crystal & space group & system & measured & theory & remark & result \\
\hline
tetragonal Cu4Pd4Pt & I4/mmm, tetragonal & - & - & PET-OMat-S (machine-learned potential) & - & C44 77.35 GPa; ν (Hill average) 0.359; longitudinal sound velocity vl (polycrystalline) 4.458 km/s; transverse acoustic velocity vT in polycrystalline form 2.093 km/s; θD from the mean sound velocity 291.6 K \\
ZrPt2S6 & C2/m & sheet, 1 layer & - & rVV10 & - & cleaving energy 0.43 J/m² \\
cubic Ba2CuIrO6 & Fm-3m, cubic & Ni-for-Cu substitution, substitution level 1/4 & - & DFT-PBEsol & doubtful & N(E) within ~0.4 eV of EF 0.577 states/eV per atom; DOS spin polarization near EF -3.81 %; net magnetic moment of the simulation cell (spin only) 9.347 Bohr magnetons; largest on-site spin moment 1.667 Bohr magnetons \\
hexagonal CaIrO3 (calcium iridate) & P6_322, hexagonal & Sb-for-Ir substitution, substitution level 1/6 & - & DFT-r2SCAN & doubtful & substitutional energy -1.94 eV \\
monoclinic Ca3Ga4Mg2 & C2/m, monoclinic & - & - & DFT-r2SCAN & without LO-TO splitting & maximum zone-center phonon frequency (no LO-TO splitting) 269 cm-1 \\
D022 tantalum trialuminide & - & - & - & DFT-r2SCAN & - & N(E) within ~0.4 eV of EF 0.165 states/eV per atom \\
tetragonal V4W5 & I4/mmm, tetragonal & neutral antisite vanadium on the W sublattice (14-fold site), 27-site supercell & - & DFT-r2SCAN & - & N(E) within ~0.4 eV of EF 0.891 states/eV per atom \\
Ti6AlAs2 & P31m & - & - & optB88-vdW & - & N(E) within ~0.4 eV of EF 0.649 states/eV per atom \\
C3GaTi4 MAX phase & - & - & a = 3.069, c = 23.44 Å (single crystal, single-crystal X-ray diffraction) & DFT-r2SCAN & - & unit cell dimension a 3.080 Å; lattice parameter c 23.18 Å \\
rhombohedral I2RbTl(11-20) & R3m, rhombohedral & 14.7 Å thick film & - & HISS & - & calculated minimum direct band gap 3.907 eV \\
hexagonal close-packed tin(0001) & - & 5.3 Å thick film & Sn (phase not stated): mean surface energy 0.685 J/m² (at high temperature, zero creep) & HSE12 & doubtful: it includes the strain energy of another functional's geometry & E_surf 0.27 J/m² \\
Pb4SnS4Se & Imm2 & - & - & DFT-HSE06 & - & cell volume per atom 26.8 Å3/atom \\